Simulation summary

Formula; Symmetry; Case; Functional; Remark; Net moment [μB/atom]; measured
VNiAs2; Pmn21; -; DFT-LDA; -; 0.0; -
TiYO3; R-3c; -; DFT (PBE); -; 0.2; TiYO3 (Pnma): saturation moment per atom = 0.166 μB (single crystal)
CuMnCa2O6; P4/mmm; -; DFT (PBEsol); -; 0.2; -
VAlAs2I2; Amm2; uniaxial strain ∥ [100]: +3%, transverse dimensions constant; DFT-LDA; -; 0.0; -
Hf2Dy2O7; Fd-3m; uniaxial strain ∥ [110]: +1.5%, transverse dimensions constant; DFT (PBEsol); -; 0.9; -
Ni3BiF12; Im-3m; -; PBE+U; -; 0.3; -
RuCo6Ni; Pm; -1.5% uniaxial strain along [001]; DFT (PBEsol); -; 1.2; -
MnFeNi6; P4/mmm; +3.6% uniaxial strain along [001]; DFT (PBE); -; 1.2; -
NiCu; P-6m2; at 5 gigapascals; DFT (PBE); doubtful; 0.1; -
AgEuO2; R-3m; -; r2SCAN meta-GGA; -; 1.5; -
rutile MoO2; P42/mnm; -; r2SCAN meta-GGA; -; 0.7; -
Rb2VF7; Pmmn; -; PBE+U; -; 0.0; -
NbCrO4; I-4m2; under biaxial strain of -0.5% in the (110) plane; DFT (PBEsol); -; 0.5; -
V3GeS4O; P-6m2; -; DFT (PBEsol); -; 0.7; -
Zr2Fe3Ga; P63/mmc; -; DFT-LDA; -; 0.6; -
IrCo2; P3m1; at 3 GPa; DFT (PBE); -; 0.0; -